Computed values

1. Zn2Sn2Se3Te [No. 8]: DFT (PBEsol) average distance from Zn to its 6 nearest neighbors 2.891 Å
2. NbMoVCrC2 [P4mm]: MACE-MPA-0 (machine-learned potential) (remark: without LO-TO splitting) maximum zone-center phonon frequency (no LO-TO splitting) 666 1/cm
3. Pd2Tl3 [No. 164], under biaxial strain of -1.6% in the (10-10) plane: r²SCAN+SOC density of states within about 0.2 eV of the Fermi energy 0.281 states/eV per atom
4. zinc molybdate [No. 14]: PET-OMat-S (machine-learned potential) volume per atom 26.9 Å³ per atom [experiment: ZnMoO4 (P-1): volume = 14.27 Å³/atom (diffraction)]
5. ilmenite TiFeO3: HISS calculated bandgap energy 3.37 eV
6. Sc3Cu2Zn [No. 123], +0.5% uniaxial strain parallel to [110]: r2SCAN meta-GGA density of states within about 0.2 eV of the Fermi energy 0.628 states/eV per atom, energy relative to the unstrained structure 0.245 meV atom⁻¹, uniaxial stress σ (positive in tension) 0.607 GPa
7. Y3Zr3Sb5As [Cm]: r2SCAN meta-GGA average distance from Sb to its 6 nearest neighbors 3.006 Å, average distance from As to its 6 nearest neighbors 2.838 Å
8. β-cristobalite silicon dioxide [No. 122]: PBEsol+D3 (remark: doubtful: it relaxed to a cell whose proportions differ from the given one's by over 8%) volume per atom 13.0 Å³ per atom [experiment: SiO2 (P3221): volume = 12.57 Å³/atom (diffraction)]
9. Co2TiAl [P4/mmm]: PBEsol+SOC magnetic moment 0.18 μ_B/atom [experiment: Co2TiAl (L2_1 Heusler, Fm-3m): saturation moment per atom = 0.185 μB]
10. GaNbF6 [No. 225]: AM05 E_f -2.81 eV/atom
11. CaRu2Zn2B [No. 123]: HISS density of states within about 0.2 eV of the Fermi energy 0.323 states/eV per atom
12. BaSiP2O8 [No. 12]: optB86b-vdW (remark: doubtful: it includes the strain energy of another functional's geometry) E_f -2.78 eV/atom
13. MgBi2O6 [No. 162]: DFT (PBEsol) frequency of the lowest Γ-point optical mode (negative values denote imaginary frequencies) 47.69 1/cm
14. MgIn2SnAs4 [I-42m], +1.5% biaxial strain in the (001) plane: DFT (PBEsol) volume per atom 28.2 Å³ per atom
15. PbTe [P63/mmc]: PET-OMat-S (machine-learned potential) volume per atom 36.0 Å³ per atom [experiment: PbTe (Fm-3m): volume = 29.18 Å³/atom (diffraction)]
16. BaSrPb [F-43m]: r2SCAN meta-GGA calculated bandgap energy 0.46 eV